{"formula": "monoclinic Nb9Fe2Ru", "sg": "C2/m", "case": "+1% biaxial strain in the (001) plane", "xc": "DFT (r2SCAN)", "density of states within about 0.4 eV of the Fermi level [states/eV per atom]": 0.693, "energy relative to the unstrained cell [meV/atom]": 2.944, "mean in-plane stress, positive in tension [GPa]": 2.869}
{"formula": "triclinic Ta3NbSb4O4", "sg": "P1", "xc": "DFT-LDA", "density of states within about 0.4 eV of the Fermi level [states/eV per atom]": 0.420}
{"formula": "monoclinic La2AlGa", "sg": "Pm", "xc": "DFT (r2SCAN)", "density of states within about 0.4 eV of the Fermi level [states/eV per atom]": 0.938, "highest zone-centre vibration of the computed cell [cm⁻¹]": 271.0, "energy of mixing from LaGa and LaAl in the Cmcm structure [meV/atom]": -5.752}
{"formula": "B2 AlRu", "sg": "Pm-3m", "xc": "DFT-LDA", "density of states within about 0.4 eV of the Fermi level [states/eV per atom]": 0.740, "shear modulus (Hill average) [GPa]": 119.2, "Young's modulus (Hill average) [GPa]": 305.2, "elastic constant C11 [GPa]": 358.3, "elastic constant C12 [GPa]": 169.1, "elastic constant C44 [GPa]": 139.1, "expt.": "shear modulus 106 GPa (polycrystal, experimental column of Table 8), Young's modulus 267 GPa"}
{"formula": "orthorhombic CaPdRuSi2", "sg": "F222", "xc": "rMS-RPBEl", "density of states within about 0.4 eV of the Fermi level [states/eV per atom]": 0.378}
{"formula": "tetragonal CdHg3Tl4Cl4", "sg": "I-42m", "xc": "DFT (PBEsol)", "density of states within about 0.4 eV of the Fermi level [states/eV per atom]": 0.079, "highest zone-centre vibration of the computed cell [cm⁻¹]": 110.7, "energy of mixing from HgTlCl and CdTlCl in the P4/nmm structure [meV/atom]": -4.577}
{"formula": "CuMoO4-III", "sg": "P-1", "case": "-4.5% biaxial strain in the (010) plane, other dimensions held", "xc": "DFT (PBEsol)", "remark": "not the ground state; doubtful: two programs disagree under PBEsol", "density of states within about 0.4 eV of the Fermi level [states/eV per atom]": 0.346, "largest spin moment on one atom [μB]": 0.000, "energy relative to the unstrained cell [meV/atom]": 39.51, "mean in-plane stress, positive in tension [GPa]": -14.77}
{"formula": "orthorhombic Mg3Y6Cu2Ni", "sg": "Cmmm", "case": "-0.5% biaxial strain in the (010) plane", "xc": "hybrid DFT (HSE06)", "density of states within about 0.4 eV of the Fermi level [states/eV per atom]": 0.561}
{"formula": "W2Co6AlCu3", "sg": "I4mm", "xc": "DFT (PBEsol)", "density of states within about 0.4 eV of the Fermi level [states/eV per atom]": 1.079, "spin polarisation near the Fermi level [%]": -30.63, "shear modulus (Hill average) [GPa]": 97.11, "Young's modulus (Hill average) [GPa]": 254.1, "highest zone-centre vibration of the computed cell [cm⁻¹]": 334.9, "largest spin moment on one atom [μB]": 1.322}
{"formula": "WTiMo2Te8", "sg": "Pmm2", "case": "at 1.5 GPa", "xc": "vdW-DF-cx", "density of states within about 0.4 eV of the Fermi level [states/eV per atom]": 0.451}
{"formula": "La3SnP4", "sg": "Pm-3m", "xc": "hybrid DFT (HSE06)", "remark": "doubtful", "density of states within about 0.4 eV of the Fermi level [states/eV per atom]": 0.133}
{"formula": "hexagonal ZrW2AlC2", "sg": "P6_3/mmc", "case": "on the lattice of ZrTa2AlC2", "xc": "DFT-LDA", "density of states within about 0.4 eV of the Fermi level [states/eV per atom]": 0.513}